DFT results

Formula, Space group, System, experiment, Method, Remark, Result
In2GaAl3N6, P3m1, -, -, DFT-PBEsol, -, me* 0.16 m₀
VMoN2, P-6m2, +1% biaxial strain in the (0001) plane, -, DFT (LDA), -, average DOS within approximately ±0.2 eV of the Fermi level 0.536 states/eV per atom; energy relative to the unstrained structure 4.276 meV per atom; mean biaxial stress (tension positive) 7.105 GPa
tetragonal perovskite TiBaO3, -, -4.5% [001] uniaxial strain, unstrained TiBaO3 (P4mm): electron mass = 6.5 m_e, DFT (LDA), -, me* 0.59 m₀
Ga3NPSb, No. 156, -, -, DFT-PBEsol, -, formation energy -0.02 eV/atom
Si3C5, P-43m, -, -, DFT-PBE, -, compression modulus 238 GPa
Ti2SiGeO8, No. 44, -, -, DFT-r2SCAN, -, longest center-to-vertex distance in the Ge coordination polyhedron 1.942 angstrom
LiSbS2, C2/c, -, -, DFT-PBE, -, mean atomic volume 21.3 Å³ per atom
gamma-CuBr, F-43m, -, "band gap = 2.91 eV (γ, 298 K, direct)", rev-vdW-DF2, -, calculated Eg (direct) 0.219 eV
Ti2HfBa3O9, No. 38, -, -, DFT-r2SCAN, -, me* 0.97 m₀
chalcopyrite CdSiAs2, No. 122, -, band gap = 1.55 eV (chalcopyrite), DFT-HSE06, -, calculated Eg (direct) 1.489 eV
TiSi3O8, No. 166, "biaxial ε∥ = -2.25%, (11-20) plane", -, DFT-PBEsol, doubtful, energy relative to the unstrained structure 11.62 meV per atom
SnMgCu4, No. 187, at 10 GPa, -, MACE-MPA-0 (machine-learned potential), -, mean atomic volume 13.6 Å³ per atom
AuSbSe2, No. 156, -, -, DFT-PBE, -, formation energy 0.02 eV/atom
Hg5S3SeTe, Imm2, -, -, HSE03, -, calculated bandgap 0.00 eV
Sc2Ge2Te5, No. 164, "biaxial ε∥ = -1.6%, (0001) plane", -, DFT-HSE06, -, calculated bandgap 0.82 eV
TiTaCo3Al3, Pmm2, at 4.5 GPa, -, DFT (LDA), -, average DOS within approximately ±0.2 eV of the Fermi level 0.902 states/eV per atom
Ni2GdSi3, No. 191, -, -, DFT-PBEsol, -, average DOS within approximately ±0.2 eV of the Fermi level 0.459 states/eV per atom; spin polarization ratio near the Fermi energy -18.54 %; largest local spin magnetic moment μ_spin 6.747 μB
InGaO3, R3m, -, InGaO3 (P63/mmc): volume = 11.42 Å³/atom (diffraction), MACE-MPA-0 (machine-learned potential), -, mean atomic volume 12.3 Å³ per atom
Al2Ga3P5, No. 8, -2% [100] uniaxial strain, -, DFT (LDA), -, mean atomic volume 19.6 Å³ per atom
TiHfMgSrO6, No. 25, -, -, DFT-PBE, doubtful, harmonic mean of the directional hole effective masses 1.721 m₀
SnGe7C4, No. 8, -, -, DFT-PBE, -, volumetric mass density 5.685 g cm⁻³; mean nearest-neighbour distance 2.027 angstrom; a-axis length 13.44 angstrom; b-axis length 3.560 angstrom; unit cell dimension c 8.576 angstrom; β angle of the conventional unit cell 106.0 degrees
Ag3Ni, No. 221, -, -, DFT-PBEsol, -, formation energy 0.19 eV/atom
BaGeO3, No. 155, -, -, MACE-MPA-0+D3(BJ) (machine-learned potential), -, formation energy -2.06 eV/atom
Bi3Cr2MnO9, Cmc21, -, -, PBE+U, -, mean atomic volume 14.2 Å³ per atom